In experiments on AgCrSe2 (hexagonal delafossite-type, polar R3m), the saturation moment per atom is 0.7 μB (single crystal, in a saturating field, pulsed-field magnetization). We ran DFT (r2SCAN) on AgCrSe$_2$ (space group P$\bar{3}$m1, #164) and found that its magnetisation is 0.44 T.

We ran DFT (r2SCAN) on DyNiAl4 (space group Cmcm) and found that its unscreened plasma energy of free electrons is 4.36 eV, its least unscreened plasma energy over polarisations is 2.94 eV, its lowest plasmon is 15.83 eV, its sunlight absorbed by an opaque piece is 39 %, its daylight through a 10 nm film is 18 % and its width of hyperbolic range is 0.00 eV.

When C$_{10}$H$_{17}$N$_3$PbS$_2$ (space group P$\bar{1}$, #2) is calculated with r2SCAN+rVV10, the electrons per atom (filled shells, Pb 6p) is 1.3, the band centre from the valence band top (filled shells, Pb 6p) is -3.14 eV, the electrons per atom (filled shells, C 2p) is 2.8, the band centre from the valence band top (filled shells, C 2p) is -6.16 eV, the electrons per atom (filled shells, S 3p) is 4.5 and the band centre from the valence band top (filled shells, S 3p) is -2.28 eV.

When BaCa2Zn2 (space group Cmmm) is calculated with DFT (r2SCAN), the volume is 33.5 Å³/atom.

When AgBr$_6$KMn$_2$ (space group C2/c, #15) is calculated with r2SCAN+U+rVV10, the mean Bader basin volume (K) is 21.0 Å³, the mean Bader basin volume (Ag) is 24.4 Å³, the mean Bader basin volume (Mn) is 15.3 Å³ and the mean Bader basin volume (Br) is 39.7 Å³.

We ran DFT (r2SCAN) on CdGaTaO$_{5}$ (space group C2/c) and found that its formation energy is -2.32 eV/atom.

When Cs2Th2SnTe6 (space group C2/m) is calculated with r2SCAN+rVV10, the mean Bader basin volume (Cs) is 41.1 Å³, the mean Bader basin volume (Th) is 24.3 Å³, the mean Bader basin volume (Sn) is 26.3 Å³ and the mean Bader basin volume (Te) is 50.1 Å³.

When Ba$_2$GaPt$_6$Sb (space group C2/m, #12) is calculated with DFT (r2SCAN), the mean Bader basin volume (Ba) is 26.0 Å³, the mean Bader basin volume (Pt) is 23.9 Å³, the mean Bader basin volume (Ga) is 14.0 Å³ and the mean Bader basin volume (Sb) is 21.2 Å³.